Calculated properties

Cu₂HgSiSe₄ (space group I4̄2m) (ε_biax = -4.5% in the (001) plane) was studied in HISS+SOC, where its cell volume per atom equals 21.6 Å^3/atom. ordered VCoSi₀.₇₅Ge₀.₂₅ (space group P4̄3m) was studied in r2SCAN, where its cell volume per atom equals 13.1 Å^3/atom. Within LDA, Sn₂PbGeSe₂Te₂ (space group Pm) is found to have a cell volume per atom of 27.6 Å^3/atom. Within LDA, Hf₂ZrS₄Se₂ (space group Cm) is found to have a cell volume per atom of 21.7 Å^3/atom. Within SevenNet-l3i5 (machine-learned potential), β-Ga₂O₃ (space group C2/m) (ε_biax = +2% in the (001) plane) is found to have a cell volume per atom of 11.3 Å^3/atom. Experiment gives unstrained Ga2O3 (C2/m) a volume of 10.44 Å³/atom (273 K, diffraction). Co3InN (space group Pm-3m) was studied in rMS-RPBEl (remark: doubtful), where its cell volume per atom equals 11.2 Å^3/atom. Within PET-MAD-S 1.6 (machine-learned potential), AlCd (space group P-6m2) (1 + 1 superlattice) is found to have a cell volume per atom of 19.2 Å^3/atom. calcium tin sulfide (CaSnS₂) (space group P4/mmm) was studied in PET-OMat-S (machine-learned potential), where its cell volume per atom equals 24.3 Å^3/atom. intermetallic SrCdIn (space group Imm2) was studied in PBEsol, where its cell volume per atom equals 28.1 Å^3/atom. Within LDA, copper thallium aluminum selenide (Cu₂TlAlSe₄) (space group I4̄2m) is found to have a cell volume per atom of 22.5 Å^3/atom. Within PBEsol, fluorite-type PtAl₂ (space group Fm3̄m) (ε_[001] = -2.4%, uniaxial) is found to have a cell volume per atom of 17.0 Å^3/atom. Experimentally, unstrained PtAl2 (Fm-3m) has a volume of 17.20 Å³/atom (diffraction). Within optPBE-vdW, Cd₃In₂GaSb₃S₃ (space group Cm) is found to have a cell volume per atom of 30.6 Å^3/atom. HgTe (space group F-43m) was studied in LDA, where its cell volume per atom equals 33.6 Å^3/atom. In experiments on it, the volume is 34.01 Å³/atom (diffraction). Within LDA, intermetallic LaCuAl₂Ga (space group I4mm) (ε_biax = -1.5% in the (001) plane) is found to have a cell volume per atom of 18.1 Å^3/atom. Within r²SCAN+SOC, stannite Cu₂ZnGeS₄ is found to have a cell volume per atom of 18.5 Å^3/atom. Y2SiSe (space group I41/amd) was studied in r2SCAN, where its cell volume per atom equals 24.7 Å^3/atom. Within r²SCAN+D3(BJ), ordered Mg₀.₅Zn₀.₅PbBr₄ (space group C2/m) (ε_[010] = -1.5%, uniaxial) is found to have a cell volume per atom of 30.3 Å^3/atom. barium silver copper silicide (BaAgCuSi) (space group R3m) was studied in MS-B86bl, where its cell volume per atom equals 23.4 Å^3/atom. Within TM, intermetallic RhSn₂ (space group I4/mcm) (ε_biax = -1% in the (001) plane) is found to have a cell volume per atom of 19.1 Å^3/atom. Experimentally, unstrained RhSn2 (I4/mcm) has a volume of 19.37 Å³/atom (diffraction). Na₂CuSbS₄ (space group I4̄2m) was studied in HSE06, where its cell volume per atom equals 24.7 Å^3/atom. B4NAs3 (space group Amm2) was studied in HSE06, where its cell volume per atom equals 11.6 Å^3/atom. eta-AuSn₄ (space group Ccce) was studied in WC, where its cell volume per atom equals 25.5 Å^3/atom. Experiment gives AuSn4 (Aea2) a volume of 24.84 Å³/atom (diffraction). intermetallic Hf₂CuIn (space group P4/mmm) was studied in r2SCAN, where its cell volume per atom equals 18.9 Å^3/atom. Within PBEsol, lithium indium oxide (Li₅InO₄) (space group P2/m) is found to have a cell volume per atom of 9.2 Å^3/atom. zirconium titanium oxide (ZrTi₂O₆) (space group Cm) (under 5 GPa) was studied in CHGNet 0.3.0 (machine-learned potential), where its cell volume per atom equals 11.6 Å^3/atom. Within HISS, ordered PbSe₀.₈Te₀.₂ (space group C2/m) (ε_[001] = -0.75%, uniaxial) is found to have a cell volume per atom of 30.0 Å^3/atom. sodium thallium niobium oxide (Na₂TlNbO₄) (space group I4̄2m) (ε_biax = -2% in the (001) plane) was studied in PBEsol, where its cell volume per atom equals 16.4 Å^3/atom. Na2Tl2Se5S (space group Cm) was studied in PET-MAD-S 1.6 (machine-learned potential) (remark: doubtful: it relaxed to a cell whose proportions differ from the given one's by over 8%), where its cell volume per atom equals 29.0 Å^3/atom. Within PBEsol, CaO (space group P42/mnm) is found to have a cell volume per atom of 18.0 Å^3/atom. When CaO (Fm-3m) is measured, the volume is 13.92 Å³/atom (300 K, diffraction). Within MACE-MPA-0 (machine-learned potential), LaCu₂BiO₂Se₂ (space group P4mm) (ε_biax = +1% in the (100) plane) is found to have a cell volume per atom of 18.4 Å^3/atom. Within PET-OMAD-S (machine-learned potential), lanthanum platinum silicide (LaPtSi₂) (space group R3̄m) is found to have a cell volume per atom of 19.1 Å^3/atom. Within PBEsol, GaIn₂BP₄ (space group Pm) is found to have a cell volume per atom of 19.9 Å^3/atom.